Computed values

At the r²SCAN+D3(BJ)-ATM level, a two-dimensional (2D) nanosheet of Br6 Cd1 V2 (space group C2/m, #12) (1L) (remark: not the ground state) shows a computed band gap of 2.19 eV.

At the DFT-HSE06 level, the (100) facet of Ga2 Rh2 Y1 (space group P4/nmm, #129) (4.2 Å slab) shows a computed band gap of 0.00 eV.

According to DFT-PBEsol, the (100) facet of Bi4 Mg1 Sr2 Zn1 (space group I-4m2, #119) (11.4 Å slab) has a computed band gap of 0.00 eV.

According to r²SCAN+D4, As1 Sr2 (space group I4/mmm, #139) has a computed band gap of 0.00 eV.

According to HSE12s, the (11-20) facet of I1 P1 Sr1 Zr1 (space group R3m, #160) (8.1 Å slab) has a computed band gap of 0.21 eV.

At the DFT-r2SCAN level, the (10-11) facet of Sb6 Ti6 Zr1 (space group P6/mmm, #191) (12.9 Å slab) shows a computed band gap of 0.00 eV.

At the DFT-HSE06 level, the (110) facet of Fe1 Ta1 (space group Pm-3m, #221) (6.4 Å slab) shows a computed band gap of 0.00 eV.

According to optB86b-vdW, Al2 Ga1 In2 Pt1 (space group P-4m2, #115) has a computed band gap of 0.00 eV.

According to DFT-HSE06, the (11-20) facet of 2H-gold (8.6 Å slab) has a computed band gap of 0.00 eV. In experiments on bulk Au (Fm-3m), the band gap is 0 eV (a metal, no gap).

At the DFT-HSE06 level, V3 W1 (space group Fm-3m, #225) shows a computed band gap of 0.00 eV.

At the DFT-HSE06 level, the (010) facet of Cd4 S4 Se1 Zn1 (space group Imm2, #44) (4.1 Å slab) shows a computed band gap of 2.93 eV.

At the r²SCAN+SOC level, Si6 V1 W2 (space group I4/mmm, #139) shows a computed band gap of 0.00 eV.

According to vdW-DF3-opt1, the (101) facet of Te4 Ti5 (space group I4/m, #87) (3.4 Å slab) has a computed band gap of 0.00 eV.

At the DFT-HSE06 level, the (100) facet of Ag1 Al1 Cd2 O4 (space group I-42m, #121) (10.1 Å slab) shows a computed band gap of 1.58 eV.

According to r²SCAN+rVV10, the (110) surface of SrCa3Ge2 (space group Pmc21) (4.3 Å film) has a computed band gap of 0.00 eV.

At the BLYP level, the (110) facet of Al1 Fe2 W1 (space group P4/mmm, #123) (4.0 Å slab) shows a computed band gap of 0.00 eV.

According to DFT-PBEsol, the (110) facet of Ba1 Bi2 In3 (space group C2/m, #12) (10.6 Å slab) has a computed band gap of 0.00 eV.

At the DFT-HSE06 level, the (110) facet of Ge1 Pb4 Te5 (space group I4, #79) (21.3 Å slab) shows a computed band gap of 1.40 eV.

At the DFT-HSE06 level, ReSeTe (space group F-43m) shows a computed band gap of 0.62 eV.

At the HSE06+D3 level, B1 S1 Se1 (space group P-1, #2) shows a computed band gap of 2.84 eV.

At the SG4 level, Ag3 Cu3 Sc4 (space group Amm2, #38) shows a computed band gap of 0.00 eV.

At the optB88-vdW level, NbVAu (space group Cmmm) shows a computed band gap of 0.00 eV.

At the HSEsol level, a (110) film of TiAuZn2 (about 9 Å thick) shows a computed band gap of 0.00 eV.

At the DFT-r2SCAN level, CoPd2Pt2Ni4 (space group Imm2) shows a computed band gap of 0.00 eV.

At the rVV10 level, Te8 Ti1 W1 Zr2 (space group C2/m, #12) shows a computed band gap of 0.00 eV.

According to HSE12s, Mn5 Si1 (space group P-62m, #189) has a computed band gap of 0.00 eV.

At the HSE12s level, the (001) facet of Al3 Nb2 Ru6 Ti1 (space group Immm, #71) (19.4 Å slab) shows a computed band gap of 0.00 eV.

According to DFT (LDA), Co1 Ni1 Ru2 (space group Pmmm, #47) has a computed band gap of 0.00 eV.

At the HSE12s level, the (001) facet of L-Mg2NF (5.0 Å slab) shows a computed band gap of 2.52 eV.

According to DFT-HSE06, Au1 C2 Nb4 Si1 (space group P-6m2, #187) has a computed band gap of 0.00 eV.

At the DFT-HSE06 level, a (110) film of SrSiAs2 (about 10 Å thick (on the ordered crystal's own axes), with P for the outermost As) shows a computed band gap of 1.75 eV.

At the HSE06+D3(BJ) level, BiSbSe2Cl2 (space group Pm) shows a computed band gap of 1.53 eV.